Simulation summary

MoAl2 (P6422) by rev-vdW-DF2 => calculated energy gap 0.00 eV; vs experiment: MoAl2 (phase not stated): band gap 0 eV (metallic, no gap)
KGaSiS4 (I-4), I-4 order with 33% unlike pairs by HSE12s => calculated energy gap 3.77 eV
Fe5Co6In (Immm) by HISS => calculated energy gap 0.00 eV
1T-hafnium diselenide, +1.5% [1-100] uniaxial strain by HSE06+D3 => calculated energy gap 1.15 eV; vs experiment: unstrained HfSe2 (1T octahedral layered, P-3m1): band gap 1.13 eV
K2LiGaF6 (Fm-3m) by revPBE0 => calculated energy gap 9.74 eV
ZrNbGaC (P3m1) by HSE06 => calculated energy gap 0.00 eV
SrNa2SiTe4 (I222) by r2SCAN => calculated energy gap 1.40 eV
HfNb2AlC2 (P63/mmc) by HSE06 => calculated energy gap 0.00 eV
SiH3F2NOS (P-1), at 0.5 GPa by B1WC => calculated energy gap 7.02 eV
Pt7Cu (Fm-3m), +1% [111] uniaxial strain by HSE06 => calculated energy gap 0.00 eV
La2Zn5Al3 (P-4m2) by HISS+SOC => calculated energy gap 0.00 eV
Ni4Cd3Al (I4/mmm), on the lattice of Pd4Cd3Al by LDA => calculated energy gap 0.00 eV